Calculated properties

Within HSE06, Ag6CdGe in P4/mmm is found to have a theoretical bandgap of 0.00 eV. Within TM, Cr3Ni in #223 is found to have a theoretical bandgap of 0.00 eV. Rb6OSe2 in #164 was studied in MS2, where its theoretical bandgap equals 1.84 eV. Within r²SCAN, Rb2CdGe in #63 (cell parameters taken from Rb2CdPb) is found to have a theoretical bandgap of 0.16 eV. MgSnO3 in #127 was studied in r²SCAN, where its theoretical bandgap equals 2.35 eV. As measured, MgSnO3 (phase not stated) has an optical gap of 3.38 eV (film, direct allowed, spray-deposited from 1:1 Mg:Sn solution, annealed at 500 C, Tauc plot). Within GW (G₀W₀@HSE06), Xe in #229 is found to have a theoretical bandgap of 9.89 eV. In experiments on Xe (Fm-3m), the band gap is 9.3 eV (exciton series limit in absorption and reflection). Cd2SnS3 in #71 was studied in HSE06 (remark: doubtful), where its theoretical bandgap equals 0.24 eV. Within LDA, PdNi2Si6 in #139 is found to have a theoretical bandgap of 0.00 eV. Within HSE06, Ti9O17 in #2 (-1% equibiaxial strain in (010)) is found to have a theoretical bandgap of 0.00 eV. Pb2TeSe6 in #12 was studied in HSE06, where its theoretical bandgap equals 0.00 eV. MnFe6 in #12 (under uniaxial strain of +1% in the [010] direction) was studied in N12 (remark: not the ground state), where its theoretical bandgap equals 0.00 eV. TaRuCoGa in #129 was studied in r²SCAN, where its theoretical bandgap equals 0.00 eV. InS in #139 (under 1.5 GPa) was studied in r²SCAN, where its theoretical bandgap equals 0.27 eV. Measurements on InS (orthorhombic, Pnnm) at ambient pressure find a band gap of 2.11 eV (single crystal, 10 K, optical absorption). LiTiPtGa in #215 was studied in WC, where its theoretical bandgap equals 0.00 eV. Within HSE06, BaAg2Ge3 in #191 is found to have a theoretical bandgap of 0.00 eV. HfS2Br2 in C2/m was studied in PBE0, where its theoretical bandgap equals 3.32 eV. NbSeSH in #160 (under uniaxial strain of -1.5% in the [11-20] direction) was studied in DD-r2SCANH, where its theoretical bandgap equals 2.19 eV. L10 MnGa in P4/mmm (+2% uniaxial strain along [110]) was studied in LDA (remark: not the ground state), where its theoretical bandgap equals 0.00 eV. Sn2Pt3S5Se5 in #156 was studied in r2SCAN+D3(BJ), where its theoretical bandgap equals 0.40 eV. Within HSE03, Pb7Bi3O2 in #139 is found to have a theoretical bandgap of 0.00 eV. Within HSE06, Nb3B4 in #71 ((100) in-plane biaxial strain of +2%, no out-of-plane cell relaxation) is found to have a theoretical bandgap of 0.00 eV. In the lab, unstrained Nb3B4 (Immm) shows a band gap of 0 eV (metallic, no gap). Within LDA, half-Heusler ErNiBi is found to have a theoretical bandgap of 0.00 eV. Co3Ni2AgIn2 in R3m (on the lattice of Pd3Ni2AgIn2) was studied in optB88-vdW, where its theoretical bandgap equals 0.00 eV. YPt2P2 in #129 was studied in HSE06, where its theoretical bandgap equals 0.00 eV. Within HSE12, pyrite-type SiN2 (under uniaxial strain of -1.2% in the [001] direction) is found to have a theoretical bandgap of 7.41 eV. AlGaO3 in #15 (cell parameters taken from ScGaO3) was studied in r2SCANh, where its theoretical bandgap equals 3.33 eV. When AlGaO3 (alloy, R-3c) is measured, the band gap is 6.45 eV (film, XPS energy-loss onset). Sn2TiSe5S in #8 was studied in HSE06+D3(BJ), where its theoretical bandgap equals 0.55 eV. Within OFR2, FeCo2InN in #123 is found to have a theoretical bandgap of 0.00 eV. Within r²SCAN, Ga7N2As3Sb2 in #160 is found to have a theoretical bandgap of 0.00 eV. Within DD-RSH-CAM, Ba2SrCl6 in #189 is found to have a theoretical bandgap of 7.15 eV. Within HSE06, CsCl-type RhIn in Pm-3m (+1.5% uniaxial strain along [111]) is found to have a theoretical bandgap of 0.00 eV. Within DSH, COS in #160 is found to have a theoretical bandgap of 8.74 eV.